DFT results

* HoICl2 (C2/m): r2SCAN+rVV10 shifted to the HSE06 gap refractive index (589 nm, 38° from c) 1.85, refractive index n at 49° from [100] (λ = 589 nm) 1.95, refractive index along the b axis at 589 nm 1.96
* Hf3Pd2PtAl3 (P-6): DFT-r2SCAN cell volume per atom 17 Å³ per atom
* tetragonal CaIrSb$_2$ (P4/nmm): DFT-r2SCAN CIELAB lightness 78, a* (CIELAB colour) -7, CIE 1976 b* coordinate 8, C* 11
* monoclinic K$_3$SmTm$_2$S$_6$ (C2/m): DFT-HSE06 (remark: 4f levels left out) theoretical band gap 3.2 eV
* YMoC2 (Pnma): DFT-r2SCAN (remark: metallic, and in good metals electrons carry most of the heat) K/μ 1.84, compressional wave velocity 7.28 km s⁻¹, S-wave velocity V$_S$ 4.09 km s⁻¹, average sound speed v$_{avg}$ 4.55 km s⁻¹, Θ$_D$ 576 K, glass limit of κ$_{lat}$ 1.6 W m-1 K-1
* tetragonal Tl$_2$ZrF$_6$ (P4$_2$/mnm): DFT-r2SCAN ΔH$_f$ -3.1 eV/atom
* rhombohedral Mg$_3$ZrCu$_4$ (R$\bar{3}$m): DFT-r2SCAN ε$_2$^inter(3 eV) 9.7, ε$_2$^inter(5 eV) 8.0
* hexagonal LaIr$_3$Si$_2$ (P6/mmm), recoil-free γ-ray resonance absorption by iridium-193: DFT-r2SCAN chemical isomer shift of Ir relative to iridium metal -0.09 mm/s
* hexagonal CaLaPd$_8$B$_2$ (P6/mmm): DFT-r2SCAN (remark: metallic, and in good metals electrons carry most of the heat) K/μ 2.50, compressional wave velocity 4.91 km s⁻¹, S-wave velocity V$_S$ 2.51 km s⁻¹, average sound speed v$_{avg}$ 2.81 km s⁻¹, Θ$_D$ 331 K, glass limit of κ$_{lat}$ 0.86 W m-1 K-1
* orthorhombic Ti$_5$NbAl$_6$ (Immm): DFT-r2SCAN cell volume per atom 16 Å³ per atom
* monoclinic ZnAu$_2$F$_8$ (C2/m): r2SCAN+rVV10 electron effective mass m$_e$* along the b direction 0.63 m0, electron effective mass along the a axis 1.3 m0, effective electron mass along c* 48 m0
* tetragonal KTcP (P4/nmm): r2SCAN+rVV10 magnitude of C$_Q$(Tc) 25.7 MHz, highest pure quadrupole resonance frequency of technetium 4.29 MHz, EFG V$_{zz}$ (P) -1.19 ×10²¹ V/m², (V$_{xx}$ − V$_{yy}$)/V$_{zz}$ at the P site 0.00
* orthorhombic Ca$_3$IrN$_3$ (Cmcm): DFT-r2SCAN elastic constant C$_{44}$ 55.2 GPa, elastic constant C$_{55}$ 48.7 GPa, elastic constant C$_{66}$ 44.2 GPa
* tetragonal HfRhAuZn (I$\bar{4}$m2): DFT-r2SCAN bulk resistivity times mean free path along the axis where the product is largest 75.4 ×10⁻¹⁶ Ω m²
* monoclinic Cs$_2$Ce$_2$CrSe$_6$ (C2/m): r2SCAN+rVV10 net magnetization 0.13 T, spin polarization of the density of states at the Fermi level 100 %
* MoMn8Ru3 (P3m1): DFT-r2SCAN ⟨q$_{Bader}$⟩(Mo) 0.36 e, ⟨q$_{Bader}$⟩(Mn) 0.16 e, ⟨q$_{Bader}$⟩(Ru) -0.55 e
* tetragonal NbRh$_2$Al$_3$ (P4/mmm): DFT-r2SCAN CIELAB lightness 77, a* (CIELAB colour) 0.00, CIE 1976 b* coordinate 3, C* 3
* tetragonal Sm$_2$Pt$_6$P$_3$ (I4$_1$/amd): DFT-r2SCAN CIELAB lightness 74, a* (CIELAB colour) -1, CIE 1976 b* coordinate 7, C* 7
* monoclinic Sr$_2$AlSi$_2$ (C2/m): DFT-r2SCAN shortest Si–Si bond length 2.34 Å, shortest Al–Si distance 2.49 Å, shortest Sr–Si distance 3.15 Å
* tetragonal TiFe$_5$Al$_4$ (P4/mmm): DFT-r2SCAN bulk resistivity times mean free path along the axis where the product is largest 75.4 ×10⁻¹⁶ Ω m²
* orthorhombic Ag$_2$RuO$_4$ (Pnma): DFT-r2SCAN electron density-of-states effective mass 4.4 m0, conduction-band effective DOS at 300 K 2.3e+20 cm⁻³, spacing of the two lowest conduction bands in the spin channel of the CBM 0.07 eV, hole effective mass 4.8 m0, hole DOS mass m$_{dh}$ 7.4 m0, N$_v$ at 300 K 5.1e+20 cm⁻³
* monoclinic magnesium tungsten oxide (C2/c): DFT-r2SCAN cell volume per atom 11 Å³ per atom [expt.: MgWO4 (P2/c): volume = 11.00 Å³/atom (diffraction)]
* monoclinic C$_{10}$H$_{16}$ClNO (P2$_1$): r2SCAN+rVV10 shifted to the HSE06 gap refractive index n along [100] at λ = 589 nm 1.60, refractive index along the b axis at 589 nm 1.72, refractive index along c* at a wavelength of 589 nm 1.76
* monoclinic PbSnH$_2$Cl$_8$ (C2/m): r2SCAN+rVV10 shifted to the HSE06 gap refractive index along the b axis at 589 nm 1.83, refractive index at 589 nm normal to the bc plane 1.85, refractive index n$_c$ at 589 nm 1.98
* cubic LaMgAg$_4$ (F$\bar{4}$3m): DFT-r2SCAN ΔH$_f$ -0.2 eV/atom
* tetragonal Li$_2$ScSbO (P4/mmm): DFT-r2SCAN intraband plasma frequency 1.34 eV, RMS Fermi velocity 6.77 ×10⁵ m/s, electrical resistivity times electron MFP 186 ×10⁻¹⁶ Ω m², ħω_p,min 0.91 eV, maximum plasma frequency 1.51 eV, ρ$_{0λ}$ along the best axis 144 ×10⁻¹⁶ Ω m²
* K2NaLuF6 (Fm-3m): DFT-r2SCAN E_above_hull 30 meV per atom, E$_{coh}$ 4.79 eV/atom, mass per unit volume 4.01 g cm⁻³
* RaCrTeO6 (C2): DFT-r2SCAN ⟨q$_{Bader}$⟩(Ra) 1.75 e, ⟨q$_{Bader}$⟩(Cr) 2.07 e, ⟨q$_{Bader}$⟩(Te) 3.38 e, ⟨q$_{Bader}$⟩(O) -1.20 e
* orthorhombic Ta$_3$CSb (Cmcm): DFT-r2SCAN EFG V$_{zz}$ (C) -1.08 ×10²¹ V/m², (V$_{xx}$ − V$_{yy}$)/V$_{zz}$ at the C site 0.01, EFG V$_{zz}$ (Sb) 3.46 ×10²¹ V/m², (V$_{xx}$ − V$_{yy}$)/V$_{zz}$ at the Sb site 0.11, magnitude of C$_Q$(Sb) 45.5 MHz, highest pure quadrupole resonance frequency of antimony 13.6 MHz
* monoclinic Ti$_3$WAl (C2/m): DFT-r2SCAN orbital-resolved DOS at E$_F$ for Ti 3d (eV⁻¹ per Ti atom) 0.99, orbital-resolved DOS at E$_F$ for W 5d (eV⁻¹ per W atom) 0.51, orbital-resolved DOS at E$_F$ for Al 3p (eV⁻¹ per Al atom) 0.28
* Mg2HgCdS4 (I-42m): DFT-r2SCAN Bader volume averaged over Mg sites 6.4 Å3, Bader volume averaged over Hg sites 25.3 Å3, Bader volume averaged over Cd sites 20.5 Å3, Bader volume averaged over S sites 33.6 Å3
* orthorhombic CsCaInO$_3$ (Cmcm): DFT-HSE06 theoretical E$_g$^dir 3.67 eV, theoretical band gap with SOC 3.62 eV